With HISS, we obtain for the (010) face of Rb2SrSn2Se4 (C2/m) (8.4 Å film) a calculated smallest direct gap of 2.064 eV.

With HISS, we obtain for Cd3HgSe4 (Pmn21) a calculated smallest direct gap of 1.472 eV.

With DFT-r2SCAN, we obtain for the (100) face of ordered In0.8Al0.2P (I-4m2) (8.2 Å film) a calculated smallest direct gap of 1.772 eV. Measurements on In0.8Al0.2P (P63mc) find a band gap of 1.8 eV (nanostructure, 300 K, broad cathodoluminescence peak assigned to the shell).

With DFT-HSE06, we obtain for the (001) surface of Na3ScF6 (P21/c) (8.1 Å film) a calculated smallest direct gap of 8.247 eV.

With OFR2, we obtain for BeCd3S2Te2 (R3m) a calculated smallest direct gap of 0.311 eV.

With DFT-HSE06, we obtain for the (010) face of AgBi2Se3Cl (P21/m) (6.1 Å film) a calculated smallest direct gap of 1.934 eV.

Calculations on the (010) face of ordered Si0.5Ge0.5 (P21/m) (7.8 Å film, hydrogen-capped) with LAK yield a calculated smallest direct gap of 1.790 eV.

With DFT-HSE06, we obtain for the (110) face of La2RhSn4 (Amm2) (6.5 Å film) (remark: doubtful: the gap is so narrow that the bands may be crossed or inverted) a calculated smallest direct gap of 0.256 eV.

With DFT-HSE06, we obtain for Y2ScAlO6 (R-3) a calculated smallest direct gap of 6.087 eV.

With HISS, we obtain for RbZnInAs2 (C2/m) a calculated smallest direct gap of 1.289 eV and a hole mass (harmonic mean over directions) of 0.593 m_e.

Calculations on the (11-20) face of Sr2CN2F2 (P-3m1) (6.0 Å film) with GW (G₀W₀@r2SCAN) (remark: doubtful) yield a calculated smallest direct gap of 5.194 eV.

With HISS, we obtain for a slab cut parallel to the (11-20) plane of Y2PtAs2 (about 8 Å thick (on the ordered crystal's own axes), with Ni for the outermost Pt) a calculated smallest direct gap of 0.486 eV.

Calculations on the (100) face of Cd2Zn3S2Se3 (Imm2) (6.0 Å film) with BEEF-vdW yield a calculated smallest direct gap of 1.583 eV.

With DFT-HSE06, we obtain for the (010) face of Ba5Bi2O2 (C2/m) (8.3 Å film) a calculated smallest direct gap of 0.215 eV.

With DFT-r2SCAN, we obtain for BeCd2SeTe2 (Imm2) a calculated smallest direct gap of 1.337 eV.

Calculations on the (001) face of BiGaO3 (Pnma) (10.8 Å film) with DFT-r2SCAN (remark: doubtful: the cells may differ in a second way, such as a distortion that only some of them made, so their differences needn't come from the stated change) yield a calculated smallest direct gap of 2.901 eV.